compound  symmetry  system  theory  remark  calculated band gap [eV]  observed
In3Ir  Pnma, #62  (110) facet, t_film = 13.9 Å  HSE06  -  0.00  bulk In3Ir (P42/mnm): band gap = 0 eV (metallic, no gap)
Mo2C  R-3m, #166  (11-20) facet, t_film = 5.9 Å  HISS  -  0.00  bulk Mo2C (hexagonal, L'3 type, P63/mmc): band gap = 0 eV (a metal, no gap)
Li6NCl3  P-3m1, #164  (11-20) facet, t_film = 3.6 Å  GGA-PBEsol  -  1.17  -
Al2NiPd3Zr2  P3m1, #156  (11-20) facet, t_film = 4.2 Å  HSE06  -  0.00  -
ordered Sc0.6Ga0.4N  -  slab cut parallel to the (001) plane, approximately 8 Å thick, {110} in cubic notation, with phosphorus replacing the outermost nitrogen  GGA-PBEsol  -  0.00  -
AlNi3  Pmmn, #59  (100) facet, t_film = 6.1 Å  HSE06  -  0.00  bulk AlNi3 (phase not stated): band gap = 0 eV (metallic, no gap)
HfZr2TiO8  Imm2  (010) surface, 10.1 Å film  r²SCAN  doubtful: a label or description may not fit the structure that was computed  2.63  -
Ag2Au5  C2/c, #15  (001) facet, t_film = 7.5 Å  HSE06  -  0.00  -
HfSn2SiO6  R3, #146  nanosheet, layer count 1  HSEsol  -  4.72  -
HgFr2F2Cl2  I4/mmm, #139  (100) facet, t_film = 5.0 Å  HSE06  -  4.48  -
HgRh2Pd2La  Imm2, #44  -  HSE06  -  0.00  -
BaSO4  Pnma  (001) surface, 10.7 Å film  HSE12  -  7.27  -
MoW2ZrN2  P4mm, #99  (110) facet, t_film = 8.5 Å  HSE12+SOC  -  0.00  -
CuMgAs  P3m1, #156  -  LDA  -  0.00  -
Cd2Ca  P6_3/mmc, #194  (10-10) facet, t_film = 10.3 Å  r2SCAN+SOC  -  0.00  -
ZrNi2Ge2  I4/mmm, #139  (100) facet, t_film = 5.7 Å  HSE06  -  0.00  -
TiS  P6_3/mmc, #194  (11-20) facet, t_film = 8.0 Å  HSE06  -  0.00  -
NiAu4  I4/m  (110) surface, 13.4 Å film  r²SCAN  -  0.00  -
NiLa2  C2/m, #12  (110) facet, t_film = 3.5 Å  BLYP  -  0.00  -
BiSn3Te4  R-3m, #166  -  LDA  -  0.00  -
CrZr2N3  Immm, #71  (010) facet, t_film = 9.0 Å  r²SCAN  -  0.00  -
ordered Ge0.75Si0.25  P2_1/m, #11  (001) facet, H-terminated 13.0 Å slab  GW (G0W0 from r2SCAN)  -  1.42  -
TaRuCoZn  F-43m  (110) surface, 12.7 Å film  GGA-PBEsol  -  0.00  -
PtPd3Ag2  -  (001) film, about 8 Å thick (on the ordered crystal's own axes), with Au for the outermost Ag  r²SCAN  -  0.00  -